DFT results

TeI3 (space group Cm, #8)
functional: r2SCAN+D3(BJ)
softest optical mode frequency at q = 0 (negative if unstable): 21.38 cm-1

V4Mn2Ir5Ru (space group I4/mmm, #139)
functional: PET-OMat-S (machine-learned potential)
remark: doubtful: the cell and its end members may not have kept one structure
V2MnRu3–V2MnIr3 mixing energy (P4/mmm endmembers as reference): -2.005 meV per atom

NiCuPb2 (space group P-3m1, #164)
functional: MS2
electronic density of states near the Fermi level (within about 0.2 eV): 0.511 states/eV per atom
average electron speed at the Fermi level: 7.536 10⁵ m/s

ThSi2-type yttrium disilicide, +1.5% biaxial strain parallel to (001), zero out-of-plane strain
functional: PBEsol
remark: without LO-TO splitting
highest-frequency Γ mode without LO–TO splitting: 418 cm-1

Mo3Ru (space group Immm, #71), lattice parameters set to Nb3Ru values
functional: r2SCAN
electronic density of states near the Fermi level (within about 0.2 eV): 0.987 states/eV per atom
average electron speed at the Fermi level: 3.952 10⁵ m/s
polarization-averaged intraband plasma energy: 5.636 eV
ρ × λ (directional average): 7.689 10⁻¹⁶ Ω m²

Hg4SiGe3Te4 (space group P3m1), -2.25% biaxial strain in the (0001) plane
functional: r2SCAN
calculated band gap: 0.00 eV

Rb2TlI3 (space group Immm, #71), biaxial ε∥ = -0.75%, (001) plane
functional: HSE06
calculated minimum direct band gap: 4.221 eV
E(ε) − E(0): 0.330 meV per atom
mean in-plane stress σ∥ (positive = tensile): -0.146 GPa

CaMg2S3 (space group Immm, #71)
functional: r2SCAN
softest optical mode frequency at q = 0 (negative if unstable): 132.3 cm-1
isotropic average of the lattice thermal conductivity tensor at 300 K: 4.752 W/(m K)
average κL at 300 K (isotopically pure): 4.824 W/(m K)

GaAl4As4Sb (space group Imm2)
functional: PET-MAD-S 1.6+D3(BJ) (machine-learned potential)
formation enthalpy: -0.47 eV atom⁻¹

sodium diselenide (space group Cmce, #64)
functional: PBEsol
remark: without LO-TO splitting
highest-frequency Γ mode without LO–TO splitting: 230 cm-1

In2BAl2N5 (space group R3m)
functional: PBEsol
formation enthalpy: -0.47 eV atom⁻¹

CsRbCaCl4 (space group I4mm, #107), biaxial ε∥ = +2.4%, (001) plane
functional: PBEsol
mean atomic volume: 34.8 A^3/atom

BaSrMgMoO6 (space group F-43m, #216)
functional: PBEsol
Hill shear modulus: 83.02 GPa
Hill-averaged Young's modulus: 207.2 GPa
C11: 238.9 GPa
C12: 85.97 GPa
C44: 87.70 GPa

SrAgAs (space group P-6m2)
functional: r2SCAN
mean atomic volume: 25.3 A^3/atom
observed: SrAgAs (P63/mmc): volume = 24.55 Å³/atom (diffraction)

La3P2S (space group P-3m1, #164)
functional: PBEsol
formation enthalpy: -1.84 eV atom⁻¹

In3AlGaSb5 (space group Cm)
functional: PET-MAD-S 1.6+D3(BJ) (machine-learned potential)
mean atomic volume: 32.0 A^3/atom

BeMg3Se4 (space group I-42m, #121)
functional: PBEsol
remark: without LO-TO splitting
highest-frequency Γ mode without LO–TO splitting: 464 cm-1

ZrAs2O6F2 (space group P-3m1, #164)
functional: rVV10
mean atomic volume: 15.0 A^3/atom

KInS (space group P21/m, #11)
functional: r2SCAN+rVV10+SOC
calculated minimum direct band gap: 1.366 eV

NbNiCuIn (space group F-43m), on the lattice of HfNiCuIn
functional: r2SCAN
mean nearest-neighbour distance: 2.721 angstrom
average of the 8 shortest interatomic distances from the Nb site: 2.721 angstrom

CrSi2 (space group P4/mmm)
functional: SCAN
remark: not the ground state; doubtful: it includes the strain energy of another functional's geometry
formation enthalpy: -0.09 eV atom⁻¹
observed: CrSi2 (P6222): formation enthalpy = -80 kJ/mol (298 K)

TiNbMoCo (space group F-43m)
functional: BEEF-vdW
total magnetic moment per atom: 0.08 μ_B/atom

YPd2Al (space group P63/mmc, #194), pressure: 6 GPa
functional: HSE06
calculated band gap: 0.00 eV

CdZnI3Br (space group P1)
functional: rev-vdW-DF2
calculated minimum direct band gap: 2.366 eV

tetragonal barium peroxide (space group I4/mmm, #139)
functional: HSE06
calculated minimum direct band gap: 3.797 eV

copper(I) dicyanamide (space group Cmcm, #63)
functional: r2SCAN+D3(BJ)
unit cell dimension b: 5.793 angstrom
unit cell dimension c: 15.60 angstrom
ρ_calc: 2.823 g cm⁻³
mean nearest-neighbour distance: 1.293 angstrom
observed: a = 3.563, b = 6.111, c = 15.259 Å (293 K, powder X-ray diffraction, on the paper's own axes)

TiPt2S2Se4 (space group P3m1, #156)
functional: r2SCAN+D3(BJ)
remark: without LO-TO splitting
highest-frequency Γ mode without LO–TO splitting: 332 cm-1

YScN2 (space group P3m1, #156)
functional: PET-OMat-S (machine-learned potential)
softest optical mode frequency at q = 0 (negative if unstable): 81.75 cm-1

LuZn2In (space group Fm-3m, #225)
functional: PET-OMat-S (machine-learned potential)
bulk modulus B0: 67 GPa

NbRh3 (space group Pm-3m)
functional: AM05
electronic density of states near the Fermi level (within about 0.4 eV): 0.637 states/eV per atom

ordered W0.5Mo0.5Te0.5Se1.5 (space group Pm, #6)
functional: rev-vdW-DF2
harmonic average of the effective mass of holes over crystal directions: 1.039 m0
WMoSe4–WMoTe4 mixing energy (P-6m2 endmembers as reference): 15.94 meV per atom

ordered AlP0.5Sb0.5 (space group R3m, #160), pressure: 1 GPa
functional: HSE06
calculated minimum direct band gap: 1.248 eV